DFT results

We ran DFT (r2SCAN) on HfNbC2 (No. 227) (remark: doubtful: it includes the strain energy of another functional's geometry) and found that its ΔE relative to the R-3m configuration is -0.617 meV/atom.
When CdSnAs2 (P-4m2) is calculated with DFT (r2SCAN), the G_H is 24.68 GPa, the E_Hill is 64.51 GPa, the total-energy difference E − E_I-42d is 25.61 meV/atom, the Poisson's ratio (Voigt–Reuss–Hill average) is 0.307, the isotropic aggregate V_P is 3.986 km s⁻¹ and the speed of sound (shear waves, polycrystal) is 2.104 km s⁻¹. When CdSnAs2 (I-42d) is measured, the Young's modulus is 75 GPa and the transverse speed of sound is 2.06 km/s.
We ran DFT-PBEsol on a two-dimensional structure of GaTe (same cell size and shape as GaSe) and found that its CBM effective mass is 0.27 m₀.
We ran PBE+D3(BJ) on ordered Cd0.5Zn0.5O (No. 26) (remark: without LO-TO splitting) and found that its maximum zone-center phonon frequency (no LO-TO splitting) is 542 cm^-1.
We ran MACE-MPA-0 (machine-learned potential) on natrite (Na2CO3) ((001)-plane biaxial strain: +2.4%) and found that its cell volume per atom is 12 Å^3/atom. In experiments on unstrained Na2CO3 (C2/m), the volume is 11.39 Å³/atom (110 K, diffraction).
We ran DFT-PBE on AlCu (No. 221) (under 4 GPa) and found that its calculated bandgap energy is 0.0 eV. Experimentally, AlCu (body-centered orthorhombic) at ambient pressure has a band gap of 0 eV (metallic, no gap).
When Sb3InO4Se2 (No. 38) is calculated with MACE-MPA-0 (machine-learned potential) (remark: without LO-TO splitting), the maximum zone-center phonon frequency (no LO-TO splitting) is 474 cm^-1.
We ran mBJ on MnCdTe2 (No. 160) (remark: not the ground state) and found that its magnetization M is 1.2 μB/atom.
When PtCo (No. 12) is calculated with DFT (LDA) (remark: doubtful: it includes the strain energy of another functional's geometry), the E_form is 0.0 eV per atom. Experiment gives PtCo (P4/mmm) a formation enthalpy of -25 kJ/mol (thermochemical compilation).
When cubic PbTiO3 is calculated with DFT (LDA), the E_form is -2.7 eV per atom. In experiments on PbTiO3 (P4mm), the formation enthalpy is -2.4765 eV/atom (298 K).
We ran HSE06@PBE on a two-dimensional structure of GeSe (uniaxial Δa/a_0 = +3%, with a the shortest lattice vector) (remark: doubtful: the k-points may have missed a band edge, or a crossing of bands) and found that its electron affinity (EA) is 3.3 eV.
We ran CHGNet 0.3.0 (machine-learned potential) on a sheet of As2Te3 (-0.8% biaxial strain in its plane) and found that its lowest Γ-point phonon frequency excluding acoustic modes (imaginary reported as negative) is 12.17 cm^-1.